According to PET-MAD-S 1.6 (machine-learned potential), Ag2ZnGeSeTe3 [Cm] (on the lattice of Ag2CdGeSeTe3) (remark: without LO-TO splitting) has a highest Γ-point phonon frequency of 215 cm^-1.

At the OFR2 level, F$_6$PdPt [#148] (uniaxial strain ε = -1% along [0001]) shows a DOS within ~0.2 eV of E$_F$ of 1.083 states/eV per atom.

According to vdW-DF-cx, Nb4C2SeSTe2 [Cm] (+1.5% biaxial strain in the (100) plane) has a calculated E$_g$ of 0.00 eV.

At the TM level, KAuP2 [Cm] shows an average volume per atom of 25.1 Å3/atom.

At the HSE06 level, CaLa$_2$Te$_3$ [#164] (+1.8% shear deformation between [0001] and [1$\bar{1}$00]) shows a calculated E$_g$ of 0.00 eV.

According to r²SCAN+D3(BJ), MoO$_4$S$_4$W$_3$ [#6] (uniaxial strain ε = -3% along [100]) has a calculated minimum direct band gap of 1.398 eV.

At the HSE06 level, AgInMn$_2$Te$_4$ [#121] (+0.75% biaxial strain parallel to (001)) (remark: without LO-TO splitting) shows a highest Γ-point phonon frequency of 183 cm^-1.

According to rVV10, tungsten(VI) oxytetrachloride (WOCl$_4$) [#79] (-1% biaxial strain parallel to (001)) has a minimum optical phonon frequency ω$_{min}$ at the Γ point (imaginary modes negative) of 89.17 cm^-1.

According to HSE06, CsF$_6$GeLi [#149] has a formation enthalpy of -2.87 eV/atom.

According to PET-MAD-S 1.6 (machine-learned potential), FrO$_2$Pd [#63] has an ω$_{max}$(Γ) of the simulation cell of 593.5 cm^-1.

At the PBEsol level, YAlO3 [Pnma] (+2.4% uniaxial strain along [100]) shows an ε$_s$ of 17.1. As measured, unstrained YAlO3 (orthorhombic, Pnma) has a static permittivity of 16 (at 1 MHz).

According to MACE-MPA-0+D3(BJ) (machine-learned potential), Bi2OS2 [P4/nmm] (-3% biaxial strain in the (110) plane) has a total energy per atom referenced to zero strain of 21.43 meV per atom and an average in-plane stress (σ$_{xx}$ + σ$_{yy}$)/2 (tensile > 0) of -5.660 GPa.

At the PBEsol level, Ag3PS4 [Pmn21] (+1% biaxial strain in the (100) plane, other dimensions held) shows a total energy per atom referenced to zero strain of 1.830 meV per atom and an average in-plane stress (σ$_{xx}$ + σ$_{yy}$)/2 (tensile > 0) of 1.397 GPa.

According to PBEsol, Li$_7$O$_6$Ta [#146] (uniaxial strain ε = +1.2% along [0001]) (remark: without LO-TO splitting) has a highest Γ-point phonon frequency of 737 cm^-1.

At the r²SCAN+SOC level, Cu$_3$Pd [#63] shows a DOS within ~0.2 eV of E$_F$ of 0.313 states/eV per atom.

At the LDA level, Ba$_3$O$_4$Pt [#139] shows a calculated E$_g$ of 1.63 eV.

At the OFR2 level, YZn2AlGa [F222] shows an average volume per atom of 17.6 Å3/atom.

At the PET-OMat-S (machine-learned potential) level, MgSn4Se5 [R-3m] shows a formation enthalpy of -0.57 eV/atom.

According to SevenNet-0+D3(BJ) (machine-learned potential), HTeY [#187] has a formation enthalpy of -1.24 eV/atom.

At the PET-MAD-S 1.6 (machine-learned potential) level, Nb [Fddd] (at 9 GPa) shows a minimum optical phonon frequency ω$_{min}$ at the Γ point (imaginary modes negative) of 23.36 cm^-1.

At the PBEsol level, Li$_3$LuSc$_2$Te$_6$ [#162] shows a longitudinal sound velocity v$_l$ (polycrystalline) of 3.570 km s⁻¹, a transverse wave speed c$_T$ in a polycrystalline solid of 2.153 km s⁻¹ and a Debye temperature from elastic wave velocities of 241.6 K.

At the mBEEF level, Cu$_4$Ti [#87] shows a DOS within ~0.2 eV of E$_F$ of 0.477 states/eV per atom.

According to HSE06, MnAlGe [I4mm] (on the lattice of MnAlSi) has a calculated E$_g$ of 1.88 eV. As measured, unstrained MnAlGe (P4/nmm) has a band gap of 0 eV (metallic, no gap).

According to PET-OMAD-S (machine-learned potential), C$_2$N$_2$NbZr$_3$ [#187] has an average volume per atom of 11.8 Å3/atom.